Computed values

formula; symmetry; experiment; theory; volume [Å^3/atom]
NaAlO2; P41212, no. 92; -; DFT (r2SCAN); 12.4
ScRe4Si2; P42/mnm; -; DFT-PBEsol; 15.3
tetragonal scheelite TlReO4; -; TlReO4 (P21/c): volume 18.22 Å³/atom (diffraction); hybrid DFT (HSE06); 19.5
Rh3Al; I4/mmm, no. 139; -; DFT (r2SCAN); 13.7
LaAg2AlS4; I222, no. 23; -; r2SCAN+rVV10; 21.2
CsTaO3; P4mm, no. 99; -; r2SCAN+rVV10; 17.7
Ta4Nb12C15; P3m1, no. 156; -; DFT (r2SCAN); 11.5
Zr4Ti5N10; P-1, no. 2; -; DFT (r2SCAN); 11.0
NaAcMg4Zn12N12; P312, no. 149; -; r2SCANh; 11.7
ScTiN2; P63/mmc, no. 194; -; DFT (r2SCAN); 10.3
NaBaBi(BO3)2; R-3, no. 148; -; r2SCAN+rVV10; 13.5
Ba4IrO7; P-1, no. 2; -; DFT (r2SCAN); 18.2
LaPt3Ga4; P4/mmm, no. 123; -; DFT (r2SCAN); 18.9
MgCo8Al7; Pm-3m; -; revTPSS; 11.4
SiH; P-3m1; volume 17.15 Å³/atom (diffraction); HSE06+D3; 15.4
TiO2; Pmmn, no. 59; TiO2 (P42/mnm): volume 10.39 Å³/atom (300 K, diffraction); hybrid DFT (HSE06); 12.2